(11-20) C1 Ge3 surface in P3m1, No. 156, 3.6 Å film by GGA-PBE → density of states within about 0.2 eV of the Fermi level 0.167 states/eV per atom
WTe2 in R3m by GLLB-SC (remark: doubtful) → mean electron mass 0.46 m_e
(001) Co3 Se4 surface in C2/m, No. 12, 15.8 Å film by GGA-PBEsol → surface energy 1.28 J/m2
(010) Al1 N4 P1 Sc2 Y2 surface in Imm2, No. 44, 9.1 Å film by GGA-PBEsol → work function 2.76 eV
C in R-3m, No. 166, 2D slab, 4 layers by rev-vdW-DF2 (remark: doubtful) → work function 4.44 eV; vs measured: C (epitaxial graphene on buffer layer, P63/mmc): work function = 4.28 eV (monolayer, XPEEM photoemission threshold)
LiScO2 in P41212, (001) surface, 9.9 Å film by LDA → calculated band gap 3.43 eV
In6N5P in P3m1, neutral N vacancy (site 4 of 5), 36-atom cell, from the pure elements by LDA (remark: doubtful: it includes the strain energy of another functional's geometry) → defect formation energy 2.38 eV
(010) As1 Cd1 surface in Pbca, No. 61, 7.8 Å film by GGA-PBEsol → mean distance to the nearest neighbour 2.550 Å, distance between the film's outermost nuclei 5.487 Å, shortest distance between two atoms 2.476 Å
Ga2 In2 S3 Te1 in R3m, No. 160 by PBEsol+D3(BJ) (remark: doubtful: it includes the strain energy of another functional's geometry) → energy of formation -0.45 eV/atom
(110) B3 ZnO surface, 8.1 Å film by PBEsol+D3 → surface energy 1.60 J/m2
In1 N2 Sc1 in Pmmn, No. 59 by GGA-PBE → calculated band gap 1.76 eV
Au1 C1 Sr2 in Cmcm, No. 63 by GGA-PBEsol → density of states within about 0.2 eV of the Fermi level 0.697 states/eV per atom
(0001) h-MgO surface, 12.7 Å film by GGA-PBE → ionization energy 5.51 eV; vs measured: MgO (Fm-3m): ionisation energy = 9.1 eV (UPS)
Fe4Ni, (001) film, about 7 Å thick, with Ru for the outermost Fe by GGA-PBE → density of states within about 0.2 eV of the Fermi level 1.652 states/eV per atom, spin polarisation near the Fermi level -13.50 %, largest spin moment on one atom 2.402 μB
(001) ε-Ti2N surface, 7.6 Å film by GGA-PBEsol (remark: doubtful: it includes the strain energy of another functional's geometry) → surface energy 2.96 J/m2
(001) Bi2 Ga1 In1 surface in P-4m2, No. 115, 9.5 Å film by LDA → mean distance to the nearest neighbour 2.939 Å, distance between the film's outermost nuclei 8.394 Å, shortest distance between two atoms 2.917 Å